Simulation summary

PBEsol predicts that Si3Ge2Sn [P3m1] (+2.4% biaxial strain in the (10-10) plane) has a volume of 23.8 Å³/atom. PBEsol predicts that ordered Ta0.5Nb0.5WAs4 [Cm] has a volume of 17.2 Å³/atom. PBE predicts that ordered PbZr0.5Hf0.5O3 [Amm2] has a volume of 14.8 Å³/atom. PET-OMAD-S (machine-learned potential) gives Ag1 Cl2 Cu1 [R3m] a volume of 21.3 Å³/atom. PBEsol predicts that ordered In0.6Ga0.4P0.4As0.6 [R3m] (-0.5% isotropic strain within the (0001) plane) has a volume of 24.7 Å³/atom. PET-MAD-S 1.6 (machine-learned potential) gives Lu1 Mg1 Os1 Y1 [F-43m] a volume of 21.3 Å³/atom. MACE-MPA-0 (machine-learned potential) predicts that Br1 In1 O3 Sn1 [Pmmm] (+1.6% isotropic strain within the (001) plane) has a volume of 17.0 Å³/atom. PBEsol gives Be2Zn3S4Se [R3m] a volume of 17.8 Å³/atom. PBEsol gives NbO2 [C2/m] a volume of 13.3 Å³/atom. In experiments on NbO2 (I41/a), the volume is 11.68 Å³/atom (diffraction). LDA gives Fe [I4/mmm] (remark: doubtful) a volume of 9.6 Å³/atom. Experiment gives Fe (Im-3m) a volume of 11.78 Å³/atom (298 K, diffraction). GFN1-xTB (tight binding) gives Al7 As6 P1 [Imm2] (-0.5% isotropic strain within the (001) plane) a volume of 21.5 Å³/atom. PET-MAD-S 1.6 (machine-learned potential) predicts that ZnS [Fm-3m] (at 12 GPa) has a volume of 14.7 Å³/atom. As measured, ZnS (8-layer polytype, P63mc) at ambient pressure has a volume of 19.71 Å³/atom (diffraction).